Computed values

With MS2, we obtain for orthorhombic CdClS₂Sb(001) [Pnma] (19.2 Å thin film) a conduction band minimum below the vacuum level of 4.53 eV.
With PBEsol, we obtain for body-centered cubic W(110) (6.7 Å thin film) an average DOS within approximately ±0.2 eV of the Fermi level of 0.888 states/eV per atom.
With PBE+D3(BJ), we obtain for 6H-CdI₂ [P3̄m1] a computed minimum direct band gap of 2.309 eV. Experimentally, CdI2 (P63mc) has a smallest direct gap of 3.8 eV (at an unstated temperature, by optical reflectivity, on a single crystal).
Calculations on cubic Ga₃Li(111) [Pm3̄m] (4.6 Å thin film) with vdW-DF-cx (remark: doubtful) yield an average DOS within approximately ±0.2 eV of the Fermi level of 0.379 states/eV per atom.
Calculations on a free-standing 2D crystal of hexagonal InTe [P6₃/mmc] (2 monolayers) with r2SCAN+rVV10 yield a cleavage energy of 0.23 J/m².
Calculations on a sheet of BiSbTe3 [R3m] (1 layer) with SCAN yield a directionally averaged hole effective mass (harmonic mean) of 0.343 m_e.
Calculations on the (111) surface of PbF2 [Fm-3m] (3.5 Å film) with LDA (remark: doubtful: it includes the strain energy of another functional's geometry) yield a surface energy γ of 0.49 J/m².
With PBE0@PBE, we obtain for the (11-20) surface of In2PAs [P3m1] (4.2 Å film) a conduction band minimum below the vacuum level of 2.97 eV.
Calculations on rhombohedral Ca₂N(112̄0) [R3̄m] (3.6 Å thin film) with r²SCAN yield a mean nearest-neighbor separation of 2.200 Å, a film thickness t from the outermost nuclear positions of 1.889 Å and a shortest nearest-neighbor distance of 2.200 Å.
With PBE+D3(BJ), we obtain for Bi substituting for Se (next to 2 Ti and 1 Zr) in ZrTiSe4 [P2/m] (under -1.5% of biaxial strain in the (100) plane, 12.5% Bi) an a-axis length of 6.187 Å, a unit cell dimension b of 3.559 Å, a lattice parameter c of 6.171 Å, an average nearest-neighbor distance at the 3-coordinate dopant site of 2.976 Å and a relative change in mean atomic volume of 3.598 %.
Calculations on germanium replacing antimony (site 6 of 6) in trigonal AlGa₃In₂Sb₆ [P3m1] (1 out of 18) with r²SCAN yield a substitution energy of 0.79 eV.
Calculations on FeB-type HfSi(100) (17.0 Å thin film) with PBE (remark: doubtful: it includes the strain energy of another functional's geometry) yield a surface energy γ of 2.51 J/m².
With PBEsol, we obtain for trigonal AsGa₃P₂(112̄0) [P3m1] (3.9 Å thin film) a computed band-gap energy of 1.67 eV.
With MACE-MPA-0 (machine-learned potential), we obtain for gallium replacing aluminum (site 1 of 2) in trigonal ordered Sc₀.₅Al₀.₅N [P3̄m1] (1 out of 12) a substitution energy of 2.35 eV.
With PBE, we obtain for hexagonal CdTe(112̄0) (4.7 Å thin film) a mean nearest-neighbor separation of 2.785 Å, a film thickness t from the outermost nuclear positions of 2.814 Å and a shortest nearest-neighbor distance of 2.785 Å.
With PBEsol, we obtain for a neutral oxygen-site vacancy (site 4 of 6) in orthorhombic ordered Hf₀.₂₅Zr₀.₇₅O₂ [Amm2] (24-atom cell, chemical potentials of the pure elements) a ΔE_f of 6.03 eV.
Calculations on chlorine replacing oxygen (next to 3 Mg and 2 Zn) in hexagonal ordered Mg₀.₅Zn₀.₅O [P6̄m2] (1 out of 16) with SevenNet-0+D3(BJ) (machine-learned potential) yield a substitution energy of 3.63 eV.
Calculations on MnP-type GeNi(100) (8.1 Å thin film) with PBE yield a surface energy γ of 1.69 J/m².
Calculations on rhombohedral C₄SSeTe₂Tl₈ [R3m] with r2SCAN+D3(BJ)+SOC (remark: doubtful: it includes the strain energy of another functional's geometry) yield an enthalpy of mixing ΔH_mix from the R3m end members Tl₄C₂TeSe and Tl₄C₂TeS of 0.231 meV per atom.
Calculations on a neutral Ni vacancy (site 3 of 3) in Ni3Al5 [P4/mmm] (32-atom cell, Al-rich) with PBEsol yield a ΔE_f of -0.12 eV.
Calculations on a free-standing 2D crystal of tetragonal BiI₂LaO₂ [P4mm] (2 monolayers) with PBE+D4 yield a computed minimum direct band gap of 1.726 eV.
With r²SCAN, we obtain for the (001) surface of GeSiO4 [P2/c] (4.7 Å film) (remark: doubtful) a computed band-gap energy of 4.62 eV.
Calculations on tetragonal N₂NbTi(001) [I4₁/amd] (8.6 Å thin film) with PBEsol yield an E_vac − E_F of 2.96 eV.
With rSCAN, we obtain for monoclinic CdMgO₃Zn [Cm] (remark: doubtful: it includes the strain energy of another functional's geometry) a ΔE_f of -1.91 eV per atom.
Calculations on tetragonal GeO₈SiSn₂ [I4̄] with PBE yield an enthalpy of mixing ΔH_mix from the I41/a end members SnGeO₄ and SnSiO₄ of 4.584 meV per atom.
With HSE06@PBE, we obtain for zinc-blende AlP(110) (7.8 Å thin film) a computed minimum direct band gap of 2.585 eV. In experiments on bulk AlP (F-43m), the smallest direct gap is 3.56 eV (300 K).
With r²SCAN, we obtain for the (111) surface of vacancy-ordered double perovskite Rb2TeCl6 [Fm-3m] (12.2 Å film) a surface energy γ of 0.08 J/m².
With PBEsol+D3(BJ), we obtain for rock-salt OZn(110) (15.1 Å thin film) a surface energy γ of 2.46 J/m².
Calculations on tetragonal ordered CsBr₀.₅Cl₀.₅ [P4/mmm] with revPBE yield a directionally averaged hole effective mass (harmonic mean) of 1.072 m_e.
With PBEsol, we obtain for cubic Fe [Fm3̄m] (remark: doubtful) an average DOS within approximately ±0.2 eV of the Fermi level of 1.638 states/eV per atom and an average v_F of 3.693 10⁵ m/s.
Calculations on Al3Co [Pm-3m] with EAM (force field) yield an isotropic aggregate V_S of 2.879 km s⁻¹ and an elastic-constant Debye temperature T_D of 394.6 K.
Calculations on zinc-blende BP(110) (9.6 Å thin film) with PBE (remark: doubtful: it includes the strain energy of another functional's geometry) yield a surface energy γ of 1.98 J/m².